{"formula": "Al3PAs2", "sg": "P3m1", "xc": "PET-OMAD-S (machine-learned potential)", "bulk modulus [GPa]": 72}
{"formula": "MoReSe4", "case": "atomically thin sheet, in-plane strain: +1.5%, biaxial", "xc": "DFT-PBEsol", "calculated band gap [eV]": 0.00}
{"formula": "cubic PbTiO3", "sg": "Pm-3m", "xc": "DFT-PBEsol", "lowest optical phonon at the zone centre (negative if imaginary) [cm⁻¹]": -147.4}
{"formula": "ZrTiO4", "sg": "I-4m2", "xc": "DFT-PBE", "mean electronic relative permittivity": 5.591, "long-wavelength refractive index (mean over directions)": 2.365, "birefringence (extraordinary less ordinary index)": -0.154, "lab value": "ZrTiO4 (Pbcn): refractive index = 2.2 (film, at 500 nm)"}
{"formula": "Mo4Se5Te3", "sg": "P3m1", "case": "+3.6% isotropic strain within the (0001) plane", "xc": "PBE+D3(BJ)", "lattice constant a [Å]": 3.474, "lattice constant c [Å]": 25.69, "density [g/cm³]": 7.182, "mean distance to the nearest neighbour [Å]": 2.602, "shortest distance from Te to its first shell of neighbours [Å]": 2.719, "longest distance from Te to its first shell of neighbours [Å]": 2.720}
{"formula": "Ba3PbNb2O9", "sg": "P6_3/mmc", "case": "+1% isotropic strain within the (0001) plane", "xc": "PW91", "calculated smallest direct gap [eV]": 2.892}
{"formula": "TaNbC2", "sg": "P-6m2", "case": "+1.6% (0001) biaxial strain, out-of-plane dimension fixed", "xc": "PET-OMat-S (machine-learned potential)", "remark": "without LO-TO splitting", "top optical phonon [cm-1]": 641}
{"formula": "rock-salt KCl", "xc": "DFT-PBEsol", "shear modulus (Hill average) [GPa]": 10.09, "Young's modulus (Hill average) [GPa]": 25.67, "elastic constant C11 [GPa]": 43.94, "elastic constant C12 [GPa]": 6.18, "elastic constant C44 [GPa]": 6.45, "lab value": "shear modulus = 9.44 GPa (rock salt, 295 K, Hill average from single-crystal elastic constants, ultrasonic pulse), Young's modulus = 24 GPa (298 K, forged single crystal), C11 = 39.8 GPa (rock-salt, single crystal, 293 K), C12 = 6.6 GPa (300 K), C44 = 6.35 GPa (single crystal, 300 K)"}
{"formula": "SrC2", "sg": "I4/mmm", "case": "same cell size and shape as CaC2", "xc": "DFT-PBE", "calculated smallest direct gap [eV]": 2.097}
{"formula": "SbAl2PAs2", "sg": "Cm", "xc": "PBE+D4", "remark": "doubtful: it includes the strain energy of another functional's geometry", "energy of formation [eV/atom]": -0.09}
{"formula": "PtAgAu2", "sg": "P2/m", "xc": "MACE-MPA-0 (machine-learned potential)", "lowest optical phonon at the zone centre (negative if imaginary) [cm⁻¹]": 31.43}
{"formula": "WTa2N3", "sg": "P-6m2", "xc": "PET-OMat-S (machine-learned potential)", "elastic constant C44 [GPa]": 162.5}
{"formula": "KCdLuH6", "sg": "P3m1", "xc": "DFT-r2SCAN", "volume [Å³/atom]": 11.1}
{"formula": "LaAu", "sg": "Cmcm", "case": "-0.5% isotropic strain within the (001) plane", "xc": "DFT-r2SCAN", "lattice constant a [Å]": 3.967, "lattice constant b [Å]": 11.48, "lattice constant c [Å]": 4.848, "density [g/cm³]": 10.10, "mean distance to the nearest neighbour [Å]": 3.163, "shortest distance from La to its first shell of neighbours [Å]": 3.179, "lab value": "LaAu (Cmcm): a = 3.95, b = 11.2, c = 4.78 Å (on the paper's own axes)"}
{"formula": "HfCrN2", "sg": "P-6", "xc": "DFT-PBEsol", "density of states within about 0.4 eV of the Fermi level [states/eV per atom]": 0.460}
{"formula": "orthorhombic MgSiN2", "sg": "Pna2_1", "case": "uniaxial ε_[010] = +2.4%, ε⊥ = 0", "xc": "HSE03", "calculated band gap [eV]": 5.01, "lab value": "unstrained MgSiN2 (wurtzite-type superstructure, orthorhombic, Pna21): band gap = 5.6 eV (powder, X-ray absorption and emission spectroscopy)"}
{"formula": "Li16Nb2N8O", "sg": "R-3", "case": "-0.8% isotropic strain within the (0001) plane", "xc": "AM05", "calculated smallest direct gap [eV]": 3.516}
{"formula": "Hf2Ti3SiCN3", "sg": "Imm2", "case": "pressurized to 1.5 GPa", "xc": "DFT-PBEsol", "calculated band gap [eV]": 0.00}
{"formula": "K3Li3PAs", "sg": "R3m", "case": "+1.6% (0001) biaxial strain, out-of-plane dimension fixed", "xc": "HSE06@PBE", "calculated band gap [eV]": 1.68}
{"formula": "B2NAs", "sg": "Cmm2", "xc": "r2SCAN+D3(BJ)", "volume [Å³/atom]": 14.0}
{"formula": "Cs2RuCl6", "sg": "Fm-3m", "xc": "DFT-PBEsol", "volume [Å³/atom]": 28.5}
{"formula": "YTiFe4", "sg": "F-43m", "case": "on the lattice of YHfFe4", "xc": "DFT-r2SCAN", "remark": "doubtful", "net moment [μB/atom]": 1.12}
{"formula": "Sn3C2Ge", "sg": "Imm2", "xc": "MACE-MPA-0 (machine-learned potential)", "shear modulus (Hill average) [GPa]": 34.88, "Young's modulus (Hill average) [GPa]": 92.90}
{"formula": "Al4As3P", "sg": "P-43m", "xc": "DFT-PBE", "energy of formation [eV/atom]": -0.52}